First-principles data

[HSE06@PBE] rhombohedral K4InTaCl12 (R-3m, No. 166), under biaxial strain of +1.5% in the (0001) plane: theoretical minimum direct energy gap = 3.340 eV
[HSE03] Sr3MgO4 (P4/mmm), on the lattice of Ca3MgO4: theoretical minimum direct energy gap = 4.019 eV
[HSE06@PBE] HfZrO4 (P-4m2), at 4 GPa: theoretical minimum direct energy gap = 6.374 eV
[HSE06@PBE] hexagonal SnC (P6_3mc, No. 186): theoretical minimum direct energy gap = 1.630 eV
[DFT-r2SCAN] hexagonal ordered Ge0.5Si0.5C (P-6m2, No. 187): theoretical minimum direct energy gap = 1.890 eV
[DFT-PBE] orthorhombic LiMgN, under biaxial strain of -4.5% in the (100) plane: theoretical minimum direct energy gap = 2.152 eV [experiment: unstrained LiMgN (alloy, Fm-3m): band gap = 3.3 eV]
[DFT (LDA)] monoclinic InGaAl2O6 (Cm, No. 8), under biaxial strain of -3% in the (010) plane: theoretical minimum direct energy gap = 2.882 eV
[rSCAN] cubic ordered HfSn0.75Ge0.25 (P-43m, No. 215) (remark: doubtful: the gap is so narrow that the bands may be crossed or inverted): theoretical minimum direct energy gap = 0.145 eV
[GW (G0W0@LDA)] B3 MgS, +1.5% strain along [111], no Poisson relaxation: theoretical minimum direct energy gap = 4.942 eV
[HSE06@PBE] kyawthuite (BiSbO4), strained +2.4% in shear between [010] and [001]: theoretical minimum direct energy gap = 4.443 eV
[HSE03] tetragonal TlGa2P3 (I-4m2, No. 119): theoretical minimum direct energy gap = 0.957 eV
[GW (G0W0@LDA)] CdI2-type ZrSe2: theoretical minimum direct energy gap = 1.530 eV [experiment: smallest direct gap = 1.61 eV]
[DFT-HSE06] rhombohedral ordered Ge0.25Si0.75 (R3m, No. 160), under biaxial strain of +1.5% in the (0001) plane: theoretical minimum direct energy gap = 1.361 eV
[HSE06@PBE] rhombohedral ordered Ge1.5Si1.5N4 (R3, No. 146), under biaxial strain of +1.2% in the (10-10) plane: theoretical minimum direct energy gap = 4.204 eV
[DFT-PBE] cubic RbSrLaTeO6 (F-43m, No. 216), under biaxial strain of +0.8% in the (111) plane (remark: doubtful: the cells may differ in a second way, such as a distortion that only some of them made, so their differences needn't come from the stated change): theoretical minimum direct energy gap = 3.077 eV
[HSE06@PBE] orthorhombic ordered Hf0.75Zr0.25O2 (Amm2, No. 38): theoretical minimum direct energy gap = 6.509 eV
[HSE06@PBE] NaZnHCl2 (Pmmm): theoretical minimum direct energy gap = 4.815 eV
[DFT-r2SCAN] Au2GaAlO4 (P-3m1): theoretical minimum direct energy gap = 2.248 eV
[HSE06@PBE] monoclinic In5AlP4As2 (Cm, No. 8): theoretical minimum direct energy gap = 1.353 eV
[GW (G0W0@LDA)] trigonal CdZn2Te3 (P3m1, No. 156): theoretical minimum direct energy gap = 1.661 eV
[r2SCAN+D3(BJ)] monoclinic ordered Ga0.5Al0.5Sb (Cm, No. 8): theoretical minimum direct energy gap = 0.737 eV
[HSE03] MnZrO3 (R-3): theoretical minimum direct energy gap = 4.330 eV, largest local spin magnetic moment μ_spin = 4.561 μ_B
[HSE06@PBE] Li2TaNbO6 (P4/m): theoretical minimum direct energy gap = 4.229 eV
[PBE0] YSc2AlN4 (Cm), +1.5% biaxial strain in the (100) plane: theoretical minimum direct energy gap = 3.135 eV